DFT results

Q: What does a fit to the RPA's screening (on r²SCAN's bands) give for stannous tungstate (#33)?
A: The screening wave vector is 1.32 Å⁻¹.

Task: estimate the r²SCAN result for Pd₃S₂ (#155).
Answer: ρ_calc 7.41 g/cm³, energy above the convex hull of competing phases 116 meV/atom, E_coh 3.90 eV/atom and N(E_F) 0.36 per eV per atom

Task: estimate the r²SCAN+rVV10 result for Na₃OS₃V (#62).
Answer: volume per atom 20.6 Å³ per atom
In experiments on it, the volume is 21.05 Å³/atom (diffraction).

Task: estimate the r²SCAN+rVV10 result for In₄SbSe₃ (#139).
Answer: volume per atom 25.4 Å³ per atom

Q: What does r²SCAN give for AsKLi₂ (#59)?
A: The EPC constant λ at a p-type doping level of 0.05 holes/atom (r2SCAN) is 0.251, the ω_log (r2SCAN, 0.05 holes/atom) is 25.4 meV, the r2SCAN superconducting transition temperature from anisotropic theory with 0.05 holes per atom is 0.0 K and the r2SCAN T_c for p-type doping of 0.05 holes per atom is 0.0 K.

Q: What does r²SCAN give for AIS (#33)?
A: The high-frequency dielectric constant ε_∞ (r2SCAN) is 6.45.

Q: What does DFT (r²SCAN) give for CrVO4-type vanadium(III) phosphate (#63) (start: r²SCAN)?
A: The energy gap E_g of the r²SCAN calculation used as input to G₀W₀ is 0.85 eV.

Task: estimate the HSE result for Cd2Ta2O7 (Fd-3m).
Answer: ε_s 135.2